First-principles data

Compound, Space group, Theory, Remark, Result, experiment
perovskite NdScO₃, -, r2SCAN+rVV10, -, elastic constant C33 296 GPa; elastic constant C44 91.4 GPa; elastic constant C66 108 GPa, -
tetragonal TlSe, I4/mcm, revPBE, -, computed band gap 0.53 eV, band gap = 0.74 eV
quartz-type GaAsO₄, -, vdW-DF3-opt2, -, formation energy -1.58 eV/atom, formation enthalpy = -240.6 kcal/mol (298 K)
CoP₂, P2₁/c, r2SCAN, -, lattice constant a 5.519 Å; lattice constant b 5.523 Å; lattice constant c 5.586 Å; cell angle β 114.34 degrees, "a = 5.55, b = 5.54, c = 5.61 Å (powder, on the paper's own axes)"
LuNi₂B₂C, I4/mmm, HSE06+D3, -, formation energy -0.52 eV/atom, -
MgFe2O4, Imma, r2SCAN0, -, formation energy -2.35 eV/atom, "MgFe2O4 (magnesioferrite, Fd-3m): formation enthalpy = -1427 kJ/mol (298.15 K)"
zinc-blende BP, -, r2SCAN0, -, computed band gap 2.71 eV, band gap = 2.0 eV (300 K)
ilmenite-type MgSiO₃, -, vdW-DF2, -, volume 9.3 Å³/atom, volume = 8.75 Å³/atom (diffraction)
rock-salt ZrN, Fm-3m, PBEsol, -, volume 11.8 Å³/atom, volume = 11.99 Å³/atom (diffraction)
diopside (CaMgSi₂O₆), -, PBE0, "of the electrons alone, at long wavelengths", refractive index 1.66; birefringence 0.0328, "refractive index = 1.67 (diopside, at 589 nm, single value), size of the birefringence = 0.03 (diopside, single crystal, at 589 nm, natural mineral, gamma minus alpha)"
Ni2TiSn, Fm-3m, AM05, -, formation energy -0.49 eV/atom, "formation enthalpy = -187 kJ/mol (298 K, direct reaction calorimetry)"
CoTa₂O₆, P4₂/mnm, r2SCAN+D4, -, formation energy -2.73 eV/atom, -